| Crystal | Case | Theory | Cell volume per atom [Å^3/atom] | lab value |
|---|---|---|---|---|
| double perovskite Ba2CaOsO6 | external pressure of 3 GPa | MACE-MPA-0 (machine-learned potential) | 14.8 | Ba2CaOsO6 (Fm-3m) at ambient pressure: volume = 14.60 Å³/atom (diffraction) |